{"formula": "Sc2IrO6", "sg": "P42/mnm", "case": "(001) surface, 14.0 Å film", "xc": "HSEsol+SOC", "calculated band gap [eV]": 0.00}
{"formula": "Ba1 O8 Sr1 W2(100) surface", "sg": "I-4m2, #119", "case": "7.8 Å film", "xc": "HISS+SOC", "calculated band gap [eV]": 7.03}
{"formula": "TiTa2Mo", "sg": "Immm", "case": "(010) surface, 9.2 Å film", "xc": "LDA (VWN)", "calculated band gap [eV]": 0.00}
{"formula": "ordered Ba0.5Sr0.5O(11-20) surface", "sg": "P-6m2, #187", "case": "9.1 Å film", "xc": "hybrid DFT (HSE06)", "calculated band gap [eV]": 1.75}
{"formula": "Cd2Zn3SSe4", "sg": "C2", "case": "(100) surface, 18.2 Å film", "xc": "hybrid DFT (HSE06)", "calculated band gap [eV]": 1.69}
{"formula": "Ca2 O7 V2(110) surface", "sg": "C2/m, #12", "case": "5.6 Å film", "xc": "hybrid DFT (HSE06)", "calculated band gap [eV]": 4.92, "experiment": "bulk Ca2 O7 V2 (P-1): band gap 2.67 eV (powder, UV-visible absorption edge)"}
{"formula": "O1 Zn2 Zr3", "sg": "P4132, #213", "xc": "hybrid DFT (HSE06)", "calculated band gap [eV]": 0.00}
{"formula": "Nb2 Si1(101) surface", "sg": "I4/mcm, #140", "case": "5.9 Å film", "xc": "r2SCAN+SOC", "calculated band gap [eV]": 0.00}
{"formula": "Sc2BiSbTe6", "sg": "Cm", "case": "sheet, 2 layers", "xc": "HSE06+D3", "calculated band gap [eV]": 1.16}
{"formula": "Ni3 Pt4 W2", "sg": "C2/m, #12", "xc": "r2SCAN-L", "calculated band gap [eV]": 0.00}
{"formula": "ordered Hf0.5Ti0.5C(100) surface", "sg": "Pmmn, #59", "case": "9.5 Å film", "xc": "DFT-PBEsol", "calculated band gap [eV]": 0.00}
{"formula": "ordered Hf0.5Zr2.5In2(110) surface", "sg": "P4/mmm, #123", "case": "4.4 Å film", "xc": "DFT (r2SCAN)", "calculated band gap [eV]": 0.00}
{"formula": "Fe2 Pb1 Rh8 Sn3 Zn2", "sg": "I4/mmm, #139", "xc": "BEEF-vdW", "calculated band gap [eV]": 0.00}
{"formula": "Mo1 Ti2 Zn2 Zr1", "sg": "Cmmm, #65", "xc": "DFT (r2SCAN)", "calculated band gap [eV]": 0.00}
{"formula": "Co3 Ni2 Ru3", "sg": "Pmm2, #25", "xc": "hybrid DFT (HSE06)", "calculated band gap [eV]": 0.00}
{"formula": "Sc2Co3Ge", "sg": "P63/mmc", "xc": "hybrid DFT (HSE06)", "calculated band gap [eV]": 0.00}
{"formula": "Co6 Ga5 Hf1", "sg": "Cmmm, #65", "xc": "DFT (r2SCAN)", "calculated band gap [eV]": 0.00}
{"formula": "Si2 Ta1 Zr2(100) surface", "sg": "P4/mbm, #127", "case": "17.1 Å film", "xc": "LDA (VWN)", "calculated band gap [eV]": 0.00}
{"formula": "Cs1 O1 Rb1", "sg": "R3m, #160", "xc": "hybrid DFT (HSE06)", "calculated band gap [eV]": 1.68}
{"formula": "H1 Hf1 I1 Te1", "sg": "R3m, #160", "xc": "HSE06+D3", "calculated band gap [eV]": 2.03}
{"formula": "Cu1 Sn2", "sg": "Pnma, #62", "xc": "hybrid DFT (HSE06)", "calculated band gap [eV]": 0.00}
{"formula": "F1 H5 Rb2 Si1(100) surface", "sg": "I4mm, #107", "case": "5.7 Å film", "xc": "DFT-PBEsol", "calculated band gap [eV]": 2.66}
{"formula": "Ba2 Cd1(110) surface", "sg": "I4/mmm, #139", "case": "14.8 Å film", "xc": "HISS", "calculated band gap [eV]": 0.00}
{"formula": "ordered Cd0.8Hg0.2O", "sg": "I4/m, #87", "xc": "PBEsol+D3(BJ)", "calculated band gap [eV]": 0.00}
{"formula": "Br4 Ca1 Li2(110) surface", "sg": "C2/m, #12", "case": "8.1 Å film", "xc": "TASK", "calculated band gap [eV]": 6.66}
{"formula": "Ba2 Eu1 O6 Re1(110) surface", "sg": "Fm-3m, #225", "case": "11.9 Å film", "xc": "hybrid DFT (HSE06)", "remark": "not the ground state; doubtful", "calculated band gap [eV]": 0.47}
{"formula": "Z-phase TaCrN", "xc": "DFT (LDA)", "calculated band gap [eV]": 0.00}
{"formula": "Ca1 Rb2 S4 Zn2(010) surface", "sg": "C2/m, #12", "case": "7.9 Å film", "xc": "hybrid DFT (HSE06)", "calculated band gap [eV]": 2.46}
{"formula": "N2 Sc1 Zr1(110) surface", "sg": "P4/mmm, #123", "case": "6.8 Å film", "xc": "DFT (LDA)", "calculated band gap [eV]": 0.00}
{"formula": "CuInSn", "sg": "P4/nmm", "case": "(100) surface, 11.2 Å film", "xc": "r2SCAN+D3(BJ)", "calculated band gap [eV]": 0.00}
{"formula": "Ag2 La1 Si2(100) surface", "sg": "I4/mmm, #139", "case": "6.4 Å film", "xc": "HSEsol", "calculated band gap [eV]": 0.00}
{"formula": "hexagonal close-packed Sn", "xc": "HSE03+SOC", "calculated band gap [eV]": 0.00, "experiment": "Sn (α): band gap 0.0 eV (0 K, direct)"}